Computed values

tetragonal W3Ge (P4/nmm, #129)
functional: r²SCAN
volume: 15.5 Å³/atom

Cr2Se2S (Pna21)
functional: r2SCAN+rVV10
volume: 18.3 Å³/atom

hexagonal Ti9PbSi2C6 (P6_3/mcm, #193)
functional: r²SCAN
volume: 12.6 Å³/atom

trigonal SrMn3S4 (P3_121, #152)
functional: r²SCAN
volume: 23.1 Å³/atom

Ti7Ge (P-6m2)
functional: r²SCAN
volume: 16.6 Å³/atom

triclinic GeB2Se5 (P-1, #2)
functional: r2SCAN+rVV10
volume: 23.6 Å³/atom

MgNi4Zn3 (I4/mmm)
functional: r²SCAN
volume: 11.9 Å³/atom

orthorhombic W6B (Fmmm, #69)
functional: r²SCAN
volume: 14.6 Å³/atom

monoclinic CuAl2Sn2P5 (C2, #5)
functional: r2SCAN+rVV10
volume: 21.6 Å³/atom

orthorhombic Cu2In2O5 (Pna2_1, #33)
functional: r2SCAN+U
volume: 11.9 Å³/atom
measured: volume 11.85 Å³/atom (diffraction)

Mn3Co2Al3 (P4/mmm)
functional: r²SCAN
volume: 12.5 Å³/atom

PbF2 (Fm-3m)
functional: r2SCAN+rVV10
volume: 17.1 Å³/atom
measured: volume 17.46 Å³/atom (diffraction)

orthorhombic La2AlWN5 (Imm2, #44)
functional: r²SCAN
volume: 14.4 Å³/atom

monoclinic Sr3VSb3 (C2/m, #12)
functional: r²SCAN
volume: 35.6 Å³/atom

tetragonal NaFe4Sb12 (P4/mmm, #123)
functional: r²SCAN
volume: 27.2 Å³/atom

orthorhombic NdRu2O5 (Cmcm, #63)
functional: r²SCAN
volume: 12.0 Å³/atom